{"formula": "tetragonal Bi16O25", "sg": "No. 121", "xc": "r2SCAN", "remark": "has imaginary modes; without LO-TO splitting", "highest phonon wavenumber at q = 0 (without LO–TO splitting) [cm^-1]": 655}
{"formula": "monoclinic Cu2As4S3Cl2", "sg": "No. 11", "xc": "r2SCAN+rVV10", "remark": "without LO-TO splitting", "highest phonon wavenumber at q = 0 (without LO–TO splitting) [cm^-1]": 376}
{"formula": "As3Se4", "sg": "R-3m", "xc": "r2SCAN+rVV10", "remark": "has imaginary modes; without LO-TO splitting", "highest phonon wavenumber at q = 0 (without LO–TO splitting) [cm^-1]": 212}
{"formula": "hexagonal Zr5CSb3", "sg": "No. 193", "xc": "r2SCAN", "remark": "without LO-TO splitting", "highest phonon wavenumber at q = 0 (without LO–TO splitting) [cm^-1]": 608}
{"formula": "MgCd4Te5", "sg": "R3m", "xc": "r2SCAN+rVV10", "remark": "without LO-TO splitting", "highest phonon wavenumber at q = 0 (without LO–TO splitting) [cm^-1]": 267}
{"formula": "orthorhombic NiAg2F4", "sg": "No. 55", "xc": "r2SCAN+U", "remark": "without LO-TO splitting", "highest phonon wavenumber at q = 0 (without LO–TO splitting) [cm^-1]": 440}
{"formula": "MgFeScO4", "sg": "Imma", "xc": "r2SCAN+U", "remark": "without LO-TO splitting", "highest phonon wavenumber at q = 0 (without LO–TO splitting) [cm^-1]": 701}
{"formula": "monoclinic SbF4", "sg": "No. 14", "xc": "r2SCAN+rVV10", "remark": "without LO-TO splitting", "highest phonon wavenumber at q = 0 (without LO–TO splitting) [cm^-1]": 701}
{"formula": "hexagonal PdSrP", "sg": "No. 194", "xc": "r2SCAN", "remark": "without LO-TO splitting", "highest phonon wavenumber at q = 0 (without LO–TO splitting) [cm^-1]": 301}
{"formula": "cubic UCdBa2O6", "sg": "No. 225", "xc": "r2SCAN", "remark": "has imaginary modes; without LO-TO splitting", "highest phonon wavenumber at q = 0 (without LO–TO splitting) [cm^-1]": 765}
{"formula": "monoclinic ordered In0.125Al0.875N", "sg": "No. 8", "xc": "r2SCAN", "remark": "without LO-TO splitting", "highest phonon wavenumber at q = 0 (without LO–TO splitting) [cm^-1]": 759}
{"formula": "hexagonal RbFeH2P2O6", "sg": "No. 186", "xc": "r2SCAN+U", "remark": "without LO-TO splitting", "highest phonon wavenumber at q = 0 (without LO–TO splitting) [cm^-1]": 2560}
{"formula": "Na4SnSe4", "sg": "P-421c", "xc": "r2SCAN+rVV10", "remark": "without LO-TO splitting", "highest phonon wavenumber at q = 0 (without LO–TO splitting) [cm^-1]": 245}
{"formula": "Ba2YCr3O7", "sg": "Pmmm", "xc": "r2SCAN+U", "remark": "without LO-TO splitting", "highest phonon wavenumber at q = 0 (without LO–TO splitting) [cm^-1]": 628}
{"formula": "double perovskite BiYSr2O6", "xc": "r2SCAN", "remark": "without LO-TO splitting", "highest phonon wavenumber at q = 0 (without LO–TO splitting) [cm^-1]": 666}
{"formula": "orthorhombic MnHoO3", "sg": "No. 62", "xc": "r2SCAN+U", "remark": "without LO-TO splitting", "highest phonon wavenumber at q = 0 (without LO–TO splitting) [cm^-1]": 626, "experiment": "highest zone-centre phonon 615 cm⁻¹ (powder, polarized micro-Raman at room temperature)"}
{"formula": "orthorhombic CaSr2Se3", "sg": "No. 71", "xc": "r2SCAN+rVV10", "remark": "without LO-TO splitting", "highest phonon wavenumber at q = 0 (without LO–TO splitting) [cm^-1]": 193}
{"formula": "triclinic MnPO4F", "sg": "No. 2", "xc": "r2SCAN+U", "remark": "without LO-TO splitting", "highest phonon wavenumber at q = 0 (without LO–TO splitting) [cm^-1]": 1109}
{"formula": "YPtGe", "sg": "Pnma", "xc": "r2SCAN", "remark": "without LO-TO splitting", "highest phonon wavenumber at q = 0 (without LO–TO splitting) [cm^-1]": 236}
{"formula": "CsVN2", "sg": "Fd-3m", "xc": "r2SCAN", "remark": "without LO-TO splitting", "highest phonon wavenumber at q = 0 (without LO–TO splitting) [cm^-1]": 1036}
{"formula": "trigonal RuBiCaO6", "sg": "No. 163", "xc": "r2SCAN", "remark": "without LO-TO splitting", "highest phonon wavenumber at q = 0 (without LO–TO splitting) [cm^-1]": 656}
{"formula": "monoclinic Ca2P2Se6", "sg": "No. 14", "xc": "r2SCAN", "remark": "without LO-TO splitting", "highest phonon wavenumber at q = 0 (without LO–TO splitting) [cm^-1]": 485}
{"formula": "In3CrO6", "sg": "R-3", "xc": "r2SCAN+U", "remark": "without LO-TO splitting", "highest phonon wavenumber at q = 0 (without LO–TO splitting) [cm^-1]": 668}
{"formula": "trigonal Al3YCl12", "sg": "No. 151", "xc": "r2SCAN+rVV10", "remark": "without LO-TO splitting", "highest phonon wavenumber at q = 0 (without LO–TO splitting) [cm^-1]": 585}